Computed values

FeIr2Ge [Fm-3m] / vdW-DF2 / magnetic moment 0.91 μB/atom
Sr3Sc2O6 [I4/mmm], +2.25% [100]/[001] shear strain / DFT (r2SCAN) / electron effective mass 1.31 m_e
Cd2Zn2Se3Te [P3m1] / Stillinger-Weber (force field) (remark: without LO-TO splitting) / highest zone-center phonon 314 cm-1
YPO4 [P6222] / LAK / calculated band gap 4.66 eV [expt.: YPO4 (I41/amd): optical gap 8.55 eV (powder, 7 K, exciton peak in VUV luminescence excitation spectrum)]
Sn2PtS3Se3 [P3m1], -1.6% (0001) biaxial strain / HSE06+D3 / calculated smallest direct gap 1.941 eV / energy relative to the unstrained cell 6.439 meV/atom / mean in-plane stress, positive in tension -2.797 GPa
BeCdSiO4 [I-4] / DFT (r2SCAN) / volume 11.3 Å³/atom
orthorhombic Bi2Se3, +1.5% (001) biaxial strain / M06-HF (remark: doubtful: the step to a band edge, which was taken from another method's bands, may not hold here) / calculated smallest direct gap 5.923 eV [expt.: unstrained Bi2Se3 (rhombohedral alpha, R-3m): band gap 0.35 eV]
InSc3N4 [R3m] / PET-OMAD-S (machine-learned potential) / shear modulus (Hill average) 46.52 GPa / Young's modulus (Hill average) 125.7 GPa / elastic constant C11 218.3 GPa / elastic constant C12 109.7 GPa / elastic constant C13 94.32 GPa / elastic constant C33 226.1 GPa
C10H20MgO12 [P-1], 1 GPa / r2SCAN+D3(BJ) / volume 8.0 Å³/atom [expt.: C10H20MgO12 (P-1) at ambient pressure: volume 8.84 Å³/atom (296 K, diffraction)]
Ti6CO2 [P-31m] / mBEEF / volume 12.4 Å³/atom
Rh2CoPb [I4/mmm], +3% [001]/[100] shear strain / DFT (r2SCAN) / density of states within about 0.2 eV of the Fermi level 0.366 states/eV per atom / mean Fermi velocity 5.911 10⁵ m/s / spin polarisation near the Fermi level -10.77 % / largest spin moment on one atom 2.113 μB / energy relative to the unstrained cell 3.443 meV/atom / shear stress 2.392 GPa
RbAlP [C2/m], under uniaxial strain of -1.6% in the [010] direction / TASK / electron effective mass 0.66 m_e
W2RuCo5 [Amm2], under uniaxial strain of +3% in the [010] direction / DFT (LDA) / volume 11.6 Å³/atom
Ni3PtAg5 [Imm2], NSP calculation / hybrid DFT (HSE06) (remark: doubtful: it includes the strain energy of another functional's geometry) / energy relative to the ferromagnetic start 566.3 meV per Ni atom
CS2 [Pnma] / TASK / hole mass (harmonic mean over directions) 2.541 m_e
W2S3Se [Cm], +1.2% (100) biaxial strain / SevenNet-0+D3(BJ) (machine-learned potential) / volume 18.3 Å³/atom
HgZn4SSe4 [R3m] / Stillinger-Weber (force field) / shear modulus (Hill average) 26.33 GPa / Young's modulus (Hill average) 69.64 GPa / elastic constant C11 99.86 GPa / elastic constant C12 47.26 GPa / elastic constant C13 46.02 GPa / elastic constant C33 111.1 GPa
CrVO4-type PVO4, parallel spins / hybrid DFT (HSE06) / magnetic moment 0.33 μB/atom
TiTe3Se [Ama2], on the lattice of HfTe3Se / hybrid DFT (HSE06) / density of states within about 0.2 eV of the Fermi level 0.097 states/eV per atom
C2H3N [P21/c] / vdW-DF2 / calculated band gap 6.69 eV
NaLiZnS2 [P3m1], +1.5% (0001) biaxial strain / WC / hole mass (harmonic mean over directions) 0.679 m_e
In3GaSb4 [I-42m], +2% uniaxial strain along [110] / DFT (r2SCAN) / energy relative to the unstrained cell 2.494 meV/atom / uniaxial stress, positive in tension 1.206 GPa
Hf2S [P63/mmc] / DFT (LDA) / density of states within about 0.2 eV of the Fermi level 0.452 states/eV per atom
HgZnSe2 [Cm], under uniaxial strain of -1.5% in the [11-20] direction / DFT-PBEsol (remark: doubtful: it relaxed to a cell whose proportions differ from the given one's by over 8%) / energy relative to the unstrained cell 0.931 meV/atom / uniaxial stress, positive in tension -0.761 GPa
SrGeF6 [R-3m] / SOGGA / formation energy -3.06 eV/atom
VPd3 [P63/mmc], -0.75% (0001) biaxial strain / MEAM (force field) / energy relative to the unstrained cell 1.928 meV/atom / mean in-plane stress, positive in tension -2.908 GPa
La5Ag4Sn [P4/mmm] / PET-OMAD-S (machine-learned potential) (remark: doubtful: it relaxed to a cell whose proportions differ from the given one's by over 8%) / elastic constant C44 22.79 GPa / Poisson's ratio (Hill average) 0.409
Ba2Au3 [R-3m] / DFT-PBEsol / calculated band gap 0.00 eV
Rb2LaBiS4 [P2/m] / sX-LDA / calculated band gap 2.30 eV
Cr3AlN2 [P63/mmc] / r2SCAN+rVV10 / density of states within about 0.4 eV of the Fermi level 0.421 states/eV per atom / spin polarisation near the Fermi level 6.47 % / largest spin moment on one atom 2.523 μB
Pd4Ag2ZnHg [P4/mmm] / DFT (r2SCAN) / density of states within about 0.2 eV of the Fermi level 0.235 states/eV per atom
wolframite-type MgWO4 / mBJ / calculated smallest direct gap 4.567 eV [expt.: optical gap 4.17 eV (at an unstated temperature, by ultraviolet–visible spectroscopy, on a sample made by solid-state reaction)]